Simulation summary

calcium ferrite-type CaAl₂O₄ (space group Pnma) (+1.5% isotropic strain within the (001) plane) was studied in DFT-PBEsol, where its volume equals 9.6 Å³/atom. In experiments on unstrained CaAl2O4 (P21/c), the volume is 12.73 Å³/atom (diffraction).
Within DFT (LDA), ordered Si₃.₅Ge₀.₅C₃ (space group R3m) is found to have a volume of 11.6 Å³/atom.
TiPtPb (space group F4̄3m) was studied in hybrid DFT (HSE06), where its volume equals 20.5 Å³/atom.
Ti₄O₅ (space group I4/m) (+2% isotropic strain within the (001) plane) was studied in HSE12s, where its volume equals 10.1 Å³/atom.
spinel magnesium scandium sulfide (uniaxial strain ε = +1.5% along [001]) was studied in PET-MAD-S 1.6 (machine-learned potential), where its volume equals 21.7 Å³/atom. When unstrained MgSc2S4 (Fd-3m) is measured, the volume is 21.43 Å³/atom (diffraction).
MnNi3Se2S2 (space group Cmm2) was studied in DFT-PBEsol, where its volume equals 17.2 Å³/atom.
ordered Ba₀.₅Sr₀.₅ZnSn (space group P3̄m1) (-2.4% isotropic strain within the (0001) plane) was studied in DFT-PBEsol, where its volume equals 28.2 Å³/atom.
CoPd₇Pt (space group Imm2) (spin-restricted) was studied in DFT-PBEsol, where its volume equals 14.1 Å³/atom.
ordered Mg₀.₈Zn₀.₂Se (space group R3̄m) was studied in DFT-PBEsol, where its volume equals 19.8 Å³/atom.
InAs (space group P-6m2) was studied in TPSS, where its volume equals 22.6 Å³/atom. Measurements on InAs (F-43m) find a volume of 27.79 Å³/atom (diffraction).
LuVPO (space group Pmma) (-1% biaxial strain in the (100) plane) was studied in DFT-PBEsol, where its volume equals 16.0 Å³/atom.
Within PET-MAD-S 1.6 (machine-learned potential), In2GaSb3 (space group C2/m) (C2/m order) is found to have a volume of 26.5 Å³/atom.
Within hybrid DFT (HSE06), Nb₁₀Mo (space group C2/m) (external pressure of 4 GPa) is found to have a volume of 17.2 Å³/atom.
BaCuO2 (space group Cmmm) (-0.8% uniaxial strain along [010]) was studied in HSE12s, where its volume equals 15.0 Å³/atom.
Ti₄C₃O (space group Cmmm) was studied in DFT-PBEsol, where its volume equals 9.8 Å³/atom.
Within MS1, Nb₄RuAlC₂ (space group P6̄m2) is found to have a volume of 14.1 Å³/atom.
LiCa₂RuO₆ (space group I4/m) was studied in N12, where its volume equals 10.9 Å³/atom.
ZrVSb (space group I4/mmm) was studied in HISS+SOC, where its volume equals 19.1 Å³/atom.
Within PET-OMat-S (machine-learned potential), Cr3AlB4 (space group Pmmm) is found to have a volume of 8.7 Å³/atom. When it is measured, the volume is 8.83 Å³/atom (diffraction).
Within DFT-PBEsol, BaCaPCl (space group R3m) is found to have a volume of 29.2 Å³/atom.
Within DFT (r2SCAN), PbZnTe₂ (space group R3̄m) (external pressure of 1 GPa) is found to have a volume of 28.2 Å³/atom.
C12H9NOS2 (space group P21/c) was studied in r2SCAN+D3(BJ) (remark: doubtful: the cell isn't fully relaxed), where its volume equals 10.7 Å³/atom. Experiment gives it a volume of 11.04 Å³/atom (100 K, diffraction).
ordered Sc₀.₂₅In₀.₂₅Al₀.₅N (space group P3m1) (uniaxial strain ε = -2% along [0001]) was studied in DFT-PBEsol, where its volume equals 12.5 Å³/atom.
Within DFT (r2SCAN), La12CoAuIn4 (space group P-62m) is found to have a volume of 31.5 Å³/atom.
Within DFT (r2SCAN), Ti₆Ga₂S (space group Fm3̄m) is found to have a volume of 16.7 Å³/atom.
SO2Cl2 (space group Fdd2) (at 4 GPa) was studied in rev-vdW-DF2 (remark: doubtful: it relaxed to a cell whose proportions differ from the given one's by over 8%), where its volume equals 17.3 Å³/atom.
LiBeP (space group P6₃/mmc) was studied in MACE-MPA-0 (machine-learned potential), where its volume equals 14.6 Å³/atom. In the lab, LiBeP (P4/nmm) shows a volume of 13.15 Å³/atom (diffraction).
SrMg₆Al₂ (space group P4/mmm) (-0.75% isotropic strain within the (001) plane) was studied in rSCAN, where its volume equals 24.1 Å³/atom.
CoAgCuAl₅ (space group P3m1) was studied in OFR2, where its volume equals 14.7 Å³/atom.
TiBi (space group P6₃/mmc) (atoms initially in the NiAs-type arrangement) was studied in DFT-PBEsol, where its volume equals 23.1 Å³/atom.
Within DFT-PBEsol, Ti₂PdAg (space group Fm3̄m) is found to have a volume of 16.0 Å³/atom.
Within r2SCAN+D3(BJ)-ATM, YGaSnSi (space group P4/mmm) (+2% isotropic strain within the (110) plane) is found to have a volume of 21.4 Å³/atom.